When C15 HfZn2 is calculated with SevenNet-0 (machine-learned potential), the bulk modulus B_0 is 115 GPa. We ran DFT (PBE) on IrPdGeSi (Pm) and found that its D(E) averaged from about 0.2 eV below to about 0.2 eV above E_F is 0.189 states/eV per atom. When Cd2 O8 S1 Se1 (Amm2) (under biaxial strain of +1.6% in the (001) plane) is calculated with HSE06@PBE, the computed minimum direct energy gap is 4.001 eV. When cupric tungstate (CuWO4) (P-1) (-0.5% uniaxial deformation along [010]) is calculated with DFT (PBE), the cell volume per atom is 11.9 A^3/atom. Experiment gives unstrained CuWO4 (P-1) a volume of 11.10 Å³/atom (diffraction). When La2Ag3Cu3Al4 (Amm2) is calculated with LDA (VWN), the computed energy band gap is 0.00 eV. When ordered HgSe0.5Te0.5 (P3m1) (lattice fixed to that of Cd2SeTe) is calculated with PET-OMat-S (machine-learned potential) (remark: without LO-TO splitting), the highest-frequency Γ mode without LO–TO splitting is 154 cm^-1. When Pb2InSbO6 (P4/mmm) (on the lattice of Pb2GaSbO6) is calculated with DFT (PBE), the computed minimum direct energy gap is 1.236 eV. We ran DFT (PBE) on Mo1 Si6 W2 (C222) and found that its cell volume per atom is 13.6 A^3/atom. We ran WC on Ge1 Sc2 Se2 Te2 (Imm2) and found that its ΔE_f is -1.02 eV per atom. We ran DFT-LDA on Zn2SSe (R3m) and found that its computed energy band gap is 1.30 eV. When In2CS (R3m) is calculated with vdW-DF2, the Voigt–Reuss–Hill shear modulus is 23.35 GPa, the modulus of elasticity (Hill average) is 60.17 GPa, the C11 is 93.86 GPa, the C12 is 33.12 GPa, the C13 is 20.86 GPa and the C33 is 90.78 GPa. When Bi1 Nb1 Si1 (P4/nmm) is calculated with r2SCAN meta-GGA, the cell volume per atom is 19.6 A^3/atom. We ran AM05 on Ba8 Bi4 F1 N1 (C2/m) (-0.5% uniaxial deformation along [001]) and found that its strain-induced change in total energy is 0.166 meV atom⁻¹ and its uniaxial stress (tension positive) is -0.288 GPa. We ran DFT (PBE) on La2 Ni1 S6 Zn1 (R-3) and found that its computed energy band gap is 0.00 eV. When Al2 B1 In1 N4 (Cm) (at 6 GPa) is calculated with PBE0@PBE, the computed minimum direct energy gap is 3.914 eV. We ran RPBE on beta-strontium disilicide and found that its D(E) averaged from about 0.2 eV below to about 0.2 eV above E_F is 0.326 states/eV per atom. When Ge1 N2 O1 Si1 (Cc) is calculated with DFT (PBE) (remark: doubtful), the m_h* (harmonic average over directions) is 5.651 m_e. When O7 Sc1 Si2 Y1 (C2) is calculated with DFT (PBE), the ΔE_f is -3.21 eV per atom. We ran vdW-DF-cx on GeC (P63/mmc) and found that its D(E) averaged from about 0.2 eV below to about 0.2 eV above E_F is 0.252 states/eV per atom and its average electron speed at the Fermi level is 6.558 10⁵ m/s. We ran DFT (PBE) on O6 Pb2 Sb1 Sc1 (P4/mmm) (at 8 GPa) and found that its cell volume per atom is 13.1 A^3/atom. We ran PET-OMAD-S (machine-learned potential) on Se4 Y2 Zn1 (I-42m) and found that its cell volume per atom is 25.5 A^3/atom. We ran PBE+U on Al3 B4 Gd1 O12 (R32) and found that its net magnetic moment μ is 0.35 μB per atom. We ran PET-OMAD-S (machine-learned potential) on P4 Sr3 (Fdd2) (+4.5% uniaxial deformation along [001]) and found that its strain-induced change in total energy is 10.68 meV atom⁻¹ and its uniaxial stress (tension positive) is 2.850 GPa. We ran PET-OMat-S (machine-learned potential) on C2 Cr1 Ti1 (R-3m) and found that its lowest q = 0 optical phonon frequency ν_opt (minus sign if imaginary) is 139.5 cm^-1.